{"formula": "silicon diselenide (SiSe2)", "sg": "C2", "case": "(001) plane strained biaxially by +2%", "xc": "r2SCAN", "calculated smallest direct gap [eV]": 1.833}
{"formula": "Pb2SSe", "sg": "R-3m", "case": "(0001) plane strained biaxially by +4.5%", "xc": "HSE06", "calculated smallest direct gap [eV]": 0.758, "lab value": "unstrained PbS0.5Se0.5 (alloy, Fm-3m): band gap = 0.33 eV (300 K)"}
{"formula": "GeSiO4", "sg": "Cmmm", "case": "uniaxial strain ε = +2% along [010]", "xc": "r2SCAN0", "calculated smallest direct gap [eV]": 6.210}
{"formula": "CuAu-ordered Ga2AsSb", "xc": "HSE06", "calculated smallest direct gap [eV]": 0.665, "lab value": "GaAs0.5Sb0.5 (alloy, F-43m): band gap = 0.81 eV"}
{"formula": "Nb2S5", "sg": "Pbam", "xc": "PBE", "calculated smallest direct gap [eV]": 0.356}
{"formula": "Sn3TiS4Se4", "sg": "P3m1", "case": "(0001) in-plane biaxial strain of +1.5%, no out-of-plane cell relaxation", "xc": "PBE", "calculated smallest direct gap [eV]": 0.390}
{"formula": "B6P5As", "sg": "Cm", "xc": "HSEsol", "calculated smallest direct gap [eV]": 1.916}
{"formula": "magnesium metagermanate (MgGeO3)", "sg": "C2/m", "case": "(001) plane strained biaxially by -2%", "xc": "PBEsol", "calculated smallest direct gap [eV]": 3.024, "lab value": "unstrained MgGeO3 (Pbca): optical gap = 5.68 eV (polycrystal, 295 K, diffuse reflectance)"}